Simulation summary

At the DFT-LDA level, Sn3Ge4SeTe6 in Cm (remark: doubtful) shows an electron band mass of 0.27 mₑ.
At the DFT (PBEsol) level, MgZnSc4O8 in F-43m (-1.2% uniaxial strain along [001]) shows an atomic volume of 11.8 A^3/atom.
According to DFT (PBE), ordered In0.5Ga0.5Sb in P3m1, No. 156 (remark: doubtful) has a shear modulus (VRH average) of 22.43 GPa, a Young's modulus (Voigt–Reuss–Hill average) of 56.57 GPa, a C11 of 71.29 GPa, a C12 of 26.00 GPa, a C13 of 18.50 GPa and a C33 of 86.98 GPa.
According to DFT (PBE), SrGa2Sn in P4/mmm, No. 123 (at 0.5 GPa) has an atomic volume of 24.9 A^3/atom.
At the DFT (PBE) level, PbSnO3 (lead metastannate) in Amm2, No. 38 shows an atomic volume of 14.4 A^3/atom. In the lab, PbSnO3 (Fd-3m) shows a volume of 15.39 Å³/atom (diffraction).
According to HSE06@PBE, Rb4CdAsP in R3m, No. 160 (on the lattice of K4CdAsP) has a calculated smallest direct gap of 1.590 eV.
According to DFT (PBE), sphalerite-type cadmium selenide has a calculated smallest direct gap of 0.602 eV. In the lab, it shows a band gap of 1.7 eV (zincblende, 300 K).
According to MACE-MPA-0 (machine-learned potential), SrCaCo2O4 in I4/mmm has an atomic volume of 13.1 A^3/atom.
According to MACE-MPA-0 (machine-learned potential), In2GeSiO7 in Cm, No. 8 (remark: without LO-TO splitting) has a highest Γ-point phonon frequency of 1009 cm-1.
According to DFT (r2SCAN), gray selenium (remark: doubtful: it includes the strain energy of another functional's geometry) has an energy relative to the P3221 phase of -0.01 meV atom⁻¹.
According to DFT (PBE), CrNbVN3 in P-62c, No. 190 has a total magnetic moment per atom of 0.22 μ_B/atom.
According to PET-MAD-S 1.6 (machine-learned potential), InAlPAs in R3m has a formation energy from the elements of -0.48 eV/atom.